crystal, symmetry, case, theory, calculated widest gap near the Fermi level [eV], calculated gap between filled and empty levels [eV], experiment
Ga2PAs, "R3m, #160", "In incorporated on the Ga sublattice (next to 4 As), 1 in 16", HSE06@PBE, 1.633, 1.633, "undoped Ga2PAs (alloy, F-43m): band gap = 2.0 eV (300 K)"
InGaSSe, "P3m1, #156", -, PBE+D3(BJ), 0.795, 0.795, -